sphalerite (zinc sulfide) / r2SCAN / net spin moment: 0.00 Bohr magnetons per atom
wurtzite aluminum nitride / r2SCAN / net spin moment: 0.00 Bohr magnetons per atom
La2NiMnO6 (lanthanum nickel manganite) in Fm-3m, no. 225 / r2SCAN / net spin moment: 0.50 Bohr magnetons per atom; vs measured: La2NiMnO6 (P21/c): saturation moment per atom 0.439 μB (polycrystal, 5 K, magnetization up to 5 T)
PbBi in P-6m2, no. 187 / r2SCAN / net spin moment: 0.00 Bohr magnetons per atom
GaAl3N4 in I-42m / r2SCAN / net spin moment: 0.00 Bohr magnetons per atom
rock-salt europium sulfide in Fm-3m, no. 225 / r2SCAN / net spin moment: 3.50 Bohr magnetons per atom; vs measured: saturation moment per atom 3.4 μB (extrapolated to 0 K)
Na3LiMo4O12 in Im-3m, no. 229 / r2SCAN / net spin moment: 0.00 Bohr magnetons per atom
KPdF3 in R-3c / r2SCAN / net spin moment: 0.00 Bohr magnetons per atom